At the DFT (r2SCAN) level, BaMnSb2 in I4/mmm (pressure: 2 GPa) shows a maximum local spin moment of 4.109 Bohr magnetons. When BaMnSb2 (I4/mmm) is measured, the ordered moment is 3.95 μB (for Mn, at 4 K, by neutron diffraction, on a single crystal).
At the DFT (r2SCAN) level, Bi2Sr2Zn in Ibam (uniaxial strain ε = -1.2% along [001]) shows a strain energy per atom of 0.945 meV atom⁻¹ and a uniaxial tensile stress (negative in compression) of -0.708 GPa.
According to PBE+U, Ca4Mn3O10 in I4/mmm has an enthalpy of formation of -2.6 eV atom⁻¹.
At the mBJ level, AlGa2In3N6 in P31m (uniaxial strain ε = -1.5% along [0001]) shows a computed E_g^dir of 1.717 eV.
According to r2SCAN+D3(BJ), As4S4SeTe in Imm2 (uniaxial strain ε = -3% along [100]) has a longest center-to-vertex distance in the As coordination polyhedron of 2.479 Å and an average lateral strain of 0.055 %.
According to HSE06@PBE, B3N2P in Imm2 has a computed VBM–CBM gap of 1.7 eV.
At the DFT (r2SCAN) level, MnO3Sr2 in Immm shows a magnetic moment of 0.6 μB/atom.
According to DFT (PBEsol), GaIn7NSb7 in Cm has a mass per unit volume of 5.898 g cm⁻³, an average distance from each atom to its closest neighbor of 2.608 Å, a lattice parameter a of 28.81 Å, a b-axis lattice constant of 4.427 Å, a unit cell dimension c of 7.713 Å and a β (conventional cell) of 95.21 degrees.
At the DFT (PBE) level, Fe2InTb2 in C2/c shows a lattice parameter a of 9.752 Å, a b-axis lattice constant of 5.565 Å, a unit cell dimension c of 7.919 Å and a β (conventional cell) of 104.7 degrees.
At the EAM (force field) level, AgMo2Pt in Pmm2 (-3.6% [010] uniaxial strain, lateral dimensions fixed) shows a strain energy per atom of 16.78 meV atom⁻¹ and a uniaxial tensile stress (negative in compression) of -9.170 GPa.
At the DFT (PBE) level, BN2Sc in P3m1 shows a mass per unit volume of 3.372 g cm⁻³, an average distance from each atom to its closest neighbor of 1.698 Å, a lattice parameter a of 3.089 Å, a unit cell dimension c of 4.992 Å and a mean distance d_avg of the 4 nearest atoms from the B site of 1.760 Å.
According to PBE+U, Pb2ZrTiO6 in P4/mmm (started as Pmmm) has a ΔE (vs. P4/mmm phase) of 0.00 meV atom⁻¹.
According to DFT-LDA, Co2GeSi in P4/mmm (uniaxial strain ε = -1% along [110]) has a magnetic moment of 0.2 μB/atom.
According to PBE+D3, As3Ga4Sb in P-43m (in the unit cell of In4SbAs3) (remark: doubtful: the k-mesh, or the interpolation on it, may be too coarse) has an isotropic aggregate V_P of 3.509 km s⁻¹, an aggregate shear-wave velocity V_S of 2.446 km s⁻¹ and a θ_D^el of 252.2 K.
At the rSCAN level, CoSi in P63/mmc shows an enthalpy of formation of 0.3 eV atom⁻¹. Experimentally, CoSi (P213) has a formation enthalpy of -100 kJ/mol (298 K).
According to DFT (PBEsol), AuBi8Sb in C222 (in the unit cell of AuSn8Sb) has a D(E) averaged from about 0.2 eV below to about 0.2 eV above E_F of 0.558 states/eV per atom.
According to DFT (PBEsol), Cd4S2SeTe in R3m (-1% (0001) biaxial strain) has a lattice parameter a of 4.238 Å, a unit cell dimension c of 42.50 Å, a mass per unit volume of 5.429 g cm⁻³, an average distance from each atom to its closest neighbor of 2.568 Å, a minimum distance from Cd to its nearest neighbors of 2.505 Å and a longest center-to-vertex distance in the Cd coordination polyhedron of 2.804 Å.
At the rev-vdW-DF2 level, C3Ge3NbSi5 in P3m1 shows a V/N of 15 Å³/atom.
According to DFT (PBE), STeZn2 in R3m (+2.25% [0001] uniaxial strain, lateral dimensions fixed) has a computed VBM–CBM gap of 0.2 eV. In the lab, unstrained ZnS0.5Te0.5 (alloy) shows a band gap of 2.36 eV.
At the HSE06@PBE level, CGe2O2 in I-4m2 (-2% (001) biaxial strain) shows a computed VBM–CBM gap of 2.9 eV.
According to DFT (PBE), Hf3Ni7C2 in P63/mmc has a computed band gap on the k-point mesh, which may exceed the true gap (0 if below 0.1 eV) of 0.00 eV.
According to GFN1-xTB (tight binding), SnSi3 in P3m1 (at 2 GPa) has a frequency of the lowest Γ-point optical mode (negative values denote imaginary frequencies) of 47.06 cm⁻¹.
At the vdW-DF-C09 level, Hf3N5Zr2 in R-3m (-1% (0001) biaxial strain) shows a D(E) averaged from about 0.2 eV below to about 0.2 eV above E_F of 0.320 states/eV per atom, a strain energy per atom of 3.442 meV atom⁻¹ and an average in-plane normal stress (+ tensile, − compressive) of -4.847 GPa.
At the DFT (r2SCAN) level, GeRu4Si3 in R3 shows a V/N of 13 Å³/atom.
According to DFT (PBEsol), AsBGaN in P3m1 (remark: without LO-TO splitting) has a highest optical phonon frequency at Γ of 874 cm⁻¹.
According to PET-MAD-S 1.6 (machine-learned potential), Cd2CuGaS4 in I-42m (-3.6% (100) biaxial strain) has a strain energy per atom of 12.49 meV atom⁻¹ and an average in-plane normal stress (+ tensile, − compressive) of -2.605 GPa.
At the DFT (r2SCAN) level, Ba2HgO4Pd in P4/mmm (remark: doubtful: it includes the strain energy of another functional's geometry) shows an enthalpy of formation of -1.7 eV atom⁻¹.
According to DFT-LDA, Cd5S5SeZn in P2 has an electron effective mass m* of 0.09 m₀.
At the DFT-LDA level, gamma-gallium monoselenide (+1.2% (0001) biaxial strain) (remark: without LO-TO splitting) shows a highest optical phonon frequency at Γ of 312 cm⁻¹. When unstrained GaSe (γ, R3m) is measured, the highest zone-centre phonon is 307.4 cm⁻¹ (single crystal, 298 K, A1 mode, Raman scattering).
At the DFT-LDA level, N3V2Zr in I4/mmm shows a D(E) averaged from about 0.2 eV below to about 0.2 eV above E_F of 0.656 states/eV per atom.
At the r2SCAN+rVV10 level, Mo3Te8W in Imm2 (remark: doubtful) shows a hole effective mass m_h* harmonically averaged over directions of 1.363 m₀.
At the DFT (PBEsol) level, Ga3InO6 in R3 (-2% (0001) biaxial strain) shows an electron effective mass m* of 0.21 m₀.